Ba3Ge4 (Cmmm): theory against experiment

Volume
- calculated, PET-MAD-S 1.6 (machine-learned potential): 31.34 Å³/atom
- calculated, PBEsol: 30.36 Å³/atom
- calculated, r²SCAN: 31.57 Å³/atom
- experiment: 31.12 Å³/atom (diffraction)